Na3SbS4 [I-43m] by LAK → energy of formation -0.99 eV/atom
AlV$_{6}$SiC$_{4}$ [P-6m2] by DFT-PBE → energy of formation -0.57 eV/atom
CsGeFI$_{2}$ [P4/mmm] by rev-vdW-DF2 → hole mass (harmonic mean over directions) 0.093 m_e
Zn$_{5}$C$_{2}$Te [P-62m], -2% (0001) biaxial strain by DFT-PBE (remark: without LO-TO splitting) → top optical phonon 747 cm-1
Al$_{2}$LuLaO$_{6}$ [Fm-3m] by DFT-PBEsol → hole mass (harmonic mean over directions) 0.772 m_e, shear modulus (Hill average) 143.6 GPa, Young's modulus (Hill average) 352.0 GPa, elastic constant C11 384.9 GPa, elastic constant C12 128.3 GPa
NbHfC$_{2}$ [P4/mmm], -0.8% (100) biaxial strain by WC → density of states within about 0.2 eV of the Fermi level 0.302 states/eV per atom, mean Fermi velocity 7.035 10⁵ m/s
W2Se3S [Cm], -3% biaxial strain in the (100) plane by GW (G0W0@PBE) → theoretical band gap 1.33 eV
MgS [P6$_{3}$mc], under 1.5 GPa by DFT-PBEsol → volume 22.0 Å³/atom; vs expt.: MgS (Fm-3m) at ambient pressure: volume = 17.61 Å³/atom (diffraction)
AlHfB$_{4}$ [Pmmm] by RPBE → theoretical band gap 0.00 eV
NbO$_{2}$ [Fm-3m], under 6 GPa by DFT (LDA) → density of states within about 0.2 eV of the Fermi level 1.128 states/eV per atom, mean Fermi velocity 1.967 10⁵ m/s
Sn$_{2}$TiS$_{6}$ [P-3m1], +2.4% (0001) biaxial strain by PBE+D3(BJ) → theoretical smallest direct gap 0.372 eV
Cu$_{7}$InO$_{4}$ [C2/m], -2% (100) biaxial strain by DFT-PBEsol → volume 13.9 Å³/atom